YCuAs2 in P4/nmm, (100) surface, 5.8 Å thick layer | SevenNet-0 (machine-learned potential) | γ_surf 0.90 J m-2
ordered GaP0.4As0.6 in Cm, neutral As vacancy (site 1 of 2), supercell size: 30 atoms | LDA (remark: doubtful: the moment doesn't fit the electron count, so bands are partly filled on this k-mesh) | calculated largest energy gap near the Fermi level 0.223 eV | calculated occupied-unoccupied gap 0.000 eV; vs measured: undoped GaP0.4As0.6 (alloy, F-43m): band gap 1.91 eV (300 K)